First-principles data

When K3NaTe2O8 [P-3m1] is calculated with r2SCAN meta-GGA, the volumetric mass density is 3.580 g/cm^3, the mean NN distance is 2.034 Å, the cell length a is 6.040 Å, the cell parameter along the c axis is 7.685 Å and the average distance d_avg from Te to the 4 nearest atoms is 1.819 Å. When CdHgTe2 [P-4m2] is calculated with DFT (PBE), the volumetric mass density is 6.447 g/cm^3, the mean NN distance is 2.872 Å, the average distance d_avg from Hg to the 4 nearest atoms is 2.881 Å and the average distance d_avg from Cd to the 4 nearest atoms is 2.869 Å. We ran DFT (PBE) on SnGeSi4O12 [C2] and found that its volumetric mass density is 3.214 g/cm^3, its mean NN distance is 1.666 Å, its cell length a is 14.42 Å, its lattice constant b is 4.979 Å, its cell parameter along the c axis is 9.107 Å and its conventional unit-cell parameter β is 128.5 °. When cubic BaTiO3 [Pm-3m] is calculated with DFT-LDA, the volumetric mass density is 6.274 g/cm^3, the mean NN distance is 2.140 Å, the cell length a is 3.952 Å and the average distance d_avg from Ba to the 12 nearest atoms is 2.794 Å. In the lab, it shows a density of 6.017 g/cm³ (cubic, above 393 K) and a = 4.012 Å (cubic perovskite, cubic phase, stable above 393 K). We ran DFT (PBEsol) on SnSi2Ge [P3m1] and found that its volumetric mass density is 4.261 g/cm^3, its mean NN distance is 2.461 Å, its cell length a is 4.067 Å, its cell parameter along the c axis is 6.734 Å, its average distance d_avg from Si to the 4 nearest atoms is 2.504 Å and its average distance d_avg from Ge to the 4 nearest atoms is 2.455 Å. We ran r2SCAN meta-GGA on HfZrTiGeO8 [P222] and found that its volumetric mass density is 6.946 g/cm^3, its mean NN distance is 1.885 Å, its cell length a is 4.817 Å, its lattice constant b is 5.069 Å, its cell parameter along the c axis is 5.074 Å and its average distance d_avg from Ti to the 4 nearest atoms is 1.883 Å. When AgMg2GaSe4 [Pmn21] is calculated with r2SCAN meta-GGA, the volumetric mass density is 4.395 g/cm^3, the mean NN distance is 2.479 Å, the cell length a is 8.456 Å, the lattice constant b is 7.104 Å, the cell parameter along the c axis is 6.819 Å and the average distance d_avg from Se to the 4 nearest atoms is 2.556 Å. When WMoSTeSe2 [Pm] is calculated with PBE+D3(BJ), the volumetric mass density is 8.079 g/cm^3, the mean NN distance is 2.520 Å, the cell length a is 5.690 Å, the lattice constant b is 3.300 Å, the cell parameter along the c axis is 13.08 Å and the conventional unit-cell parameter β is 90.68 °. When La2AlLuO6 [Pm] is calculated with DFT (PBE), the volumetric mass density is 6.287 g/cm^3, the mean NN distance is 2.026 Å and the average distance d_avg from Al to the 4 nearest atoms is 1.860 Å. We ran PBE+D3(BJ) on BiSbTe3 [P2/m] and found that its volumetric mass density is 7.285 g/cm^3, its mean NN distance is 3.054 Å, its average distance d_avg from Bi to the 6 nearest atoms is 3.140 Å and its average distance d_avg from Sb to the 6 nearest atoms is 3.094 Å. When rhombohedral lanthanum aluminate [R-3c] is calculated with DFT (PBEsol), the volumetric mass density is 6.583 g/cm^3, the mean NN distance is 2.016 Å, the cell length a is 5.353 Å, the cell parameter along the c axis is 13.05 Å and the average distance d_avg from Al to the 6 nearest atoms is 1.899 Å. Experiment gives LaAlO3 (R-3c) a density of 6.51 g/cm³ (pseudocubic perovskite, single crystal, 298 K) and a = 3.792 Å (pseudocubic perovskite, single crystal, pseudocubic cell). We ran DFT (PBE) on Zr3TeS2 [R32] and found that its volumetric mass density is 6.385 g/cm^3, its mean NN distance is 2.702 Å, its cell length a is 6.220 Å, its cell parameter along the c axis is 10.84 Å, its average distance d_avg from Te to the 6 nearest atoms is 2.799 Å and its average distance d_avg from S to the 6 nearest atoms is 2.729 Å. When K2Sn2O3 [R-3m] is calculated with DFT-LDA, the volumetric mass density is 4.337 g/cm^3, the mean NN distance is 2.279 Å, the cell length a is 5.924 Å, the cell parameter along the c axis is 13.74 Å and the average distance d_avg from K to the 6 nearest atoms is 2.910 Å. Experimentally, K2Sn2O3 (R-3m) has a density of 3.98 g/cm³ (rhombohedral) and a = 6.001, c = 14.327 Å (single crystal, single-crystal X-ray diffraction). We ran DFT (PBE) on Cs2Li2BrCl3 [P-4m2] and found that its volumetric mass density is 3.139 g/cm^3, its mean NN distance is 2.721 Å, its cell length a is 5.044 Å, its cell parameter along the c axis is 9.689 Å, its average Br nearest-neighbor distance is 2.659 Å and its average Cl nearest-neighbor distance is 2.455 Å. When In6AlGaTe8 [Amm2] is calculated with r2SCAN meta-GGA, the volumetric mass density is 5.680 g/cm^3, the mean NN distance is 2.841 Å, the cell length a is 12.25 Å, the lattice constant b is 12.32 Å, the cell parameter along the c axis is 7.002 Å and the average distance d_avg from Ga to the 4 nearest atoms is 2.660 Å. When GeSi5P7N [Pm] is calculated with DFT (PBE), the volumetric mass density is 2.478 g/cm^3, the mean NN distance is 2.120 Å, the cell length a is 9.739 Å, the lattice constant b is 3.572 Å, the cell parameter along the c axis is 9.831 Å and the conventional unit-cell parameter β is 119.6 °. We ran DFT (PBEsol) on Sc4AlGa3O12 [R3] and found that its volumetric mass density is 4.798 g/cm^3, its mean NN distance is 1.975 Å, its cell length a is 5.131 Å, its cell parameter along the c axis is 27.69 Å, its average distance d_avg from Ga to the 6 nearest atoms is 2.027 Å and its average distance d_avg from Al to the 6 nearest atoms is 1.952 Å. When Hf3ZrNi7Ge6 [R-3m] is calculated with DFT (PBE), the volumetric mass density is 9.836 g/cm^3, the mean NN distance is 2.540 Å, the cell length a is 11.26 Å, the cell parameter along the c axis is 6.797 Å, the average distance d_avg from Hf to the 12 nearest atoms is 2.819 Å and the average distance d_avg from Zr to the 12 nearest atoms is 2.844 Å. When Sc2TaNbO8 [C222] is calculated with r2SCAN meta-GGA, the volumetric mass density is 5.145 g/cm^3, the mean NN distance is 1.992 Å, the cell length a is 5.566 Å, the lattice constant b is 10.25 Å, the cell parameter along the c axis is 5.565 Å and the average distance d_avg from Ta to the 6 nearest atoms is 1.987 Å. When Cd2Zn2Se3S [Fmm2] is calculated with DFT (PBEsol), the volumetric mass density is 5.333 g/cm^3, the mean NN distance is 2.433 Å, the cell length a is 8.129 Å, the lattice constant b is 8.176 Å, the cell parameter along the c axis is 11.71 Å and the average distance d_avg from S to the 4 nearest atoms is 2.436 Å. We ran DFT (PBEsol) on hexagonal LaBr3 [P63/m] and found that its volumetric mass density is 5.195 g/cm^3, its mean NN distance is 3.064 Å, its cell length a is 7.924 Å, its cell parameter along the c axis is 4.450 Å and its average distance d_avg from Br to the 3 nearest atoms is 3.087 Å. Experiment gives it a density of 5.07 g/cm³ and a = 7.971, c = 4.522 Å. We ran DFT (PBEsol) on L12 AgAu3 [Pm-3m] and found that its volumetric mass density is 17.19 g/cm^3, its mean NN distance is 2.879 Å, its cell length a is 4.072 Å, its average distance d_avg from Ag to the 12 nearest atoms is 2.879 Å and its average distance d_avg from Au to the 12 nearest atoms is 2.879 Å. We ran DFT (PBEsol) on Na2Ga2SiGe3O12 [P1] and found that its volumetric mass density is 4.596 g/cm^3, its mean NN distance is 1.799 Å, its cell length a is 5.431 Å, its lattice constant b is 6.596 Å, its cell parameter along the c axis is 6.641 Å and its average distance d_avg from Si to the 4 nearest atoms is 1.644 Å. When MoWPt3Au3 [I4mm] is calculated with DFT (PBE), the volumetric mass density is 18.29 g/cm^3, the mean NN distance is 2.786 Å, the cell length a is 5.633 Å, the cell parameter along the c axis is 16.66 Å, the average distance d_avg from Mo to the 12 nearest atoms is 2.862 Å and the average distance d_avg from W to the 12 nearest atoms is 2.859 Å. When Au4Pb2AsP2Sb [Cm] is calculated with DFT (PBEsol), the volumetric mass density is 10.22 g/cm^3, the mean NN distance is 2.457 Å, the cell length a is 11.75 Å, the lattice constant b is 3.436 Å, the cell parameter along the c axis is 11.76 Å and the conventional unit-cell parameter β is 91.30 °. When ScGa2In3N6 [C2/m] is calculated with DFT (PBEsol), the volumetric mass density is 7.487 g/cm^3, the mean NN distance is 2.189 Å, the cell length a is 5.484 Å, the lattice constant b is 9.538 Å, the cell parameter along the c axis is 5.501 Å and the conventional unit-cell parameter β is 109.1 °. When BaSr3Si4N8 [Cm] is calculated with DFT (PBEsol), the volumetric mass density is 4.620 g/cm^3, the mean NN distance is 1.953 Å, the cell length a is 11.10 Å, the lattice constant b is 5.528 Å, the cell parameter along the c axis is 7.319 Å and the conventional unit-cell parameter β is 90.48 °. When Cs3RbH4 [Pm-3m] is calculated with DFT (PBEsol), the volumetric mass density is 3.408 g/cm^3, the mean NN distance is 3.098 Å, the cell length a is 6.196 Å, the average distance d_avg from Rb to the 6 nearest atoms is 3.098 Å and the average distance d_avg from Cs to the 6 nearest atoms is 3.098 Å. We ran DFT (PBEsol) on AlZrNi2In [Cmmm] and found that its volumetric mass density is 7.395 g/cm^3, its mean NN distance is 2.574 Å, its cell length a is 9.376 Å, its lattice constant b is 10.16 Å, its cell parameter along the c axis is 3.304 Å and its average distance d_avg from Al to the 6 nearest atoms is 2.535 Å. When Pt6CoPdSi8 [Pm] is calculated with DFT (PBEsol), the volumetric mass density is 11.27 g/cm^3, the mean NN distance is 2.383 Å, the cell length a is 5.484 Å, the lattice constant b is 3.540 Å, the cell parameter along the c axis is 11.85 Å and the conventional unit-cell parameter β is 90.10 °. We ran DFT (PBE) on L12 Ag3Au [Pm-3m] and found that its volumetric mass density is 12.11 g/cm^3, its cell length a is 4.148 Å, its average distance d_avg from Au to the 12 nearest atoms is 2.933 Å and its average distance d_avg from Ag to the 12 nearest atoms is 2.933 Å. We ran DFT (PBE) on YScTaNbO8 [C2] and found that its volumetric mass density is 6.220 g/cm^3, its mean NN distance is 1.959 Å, its cell length a is 6.929 Å, its lattice constant b is 10.91 Å, its cell parameter along the c axis is 5.031 Å and its conventional unit-cell parameter β is 131.2 °.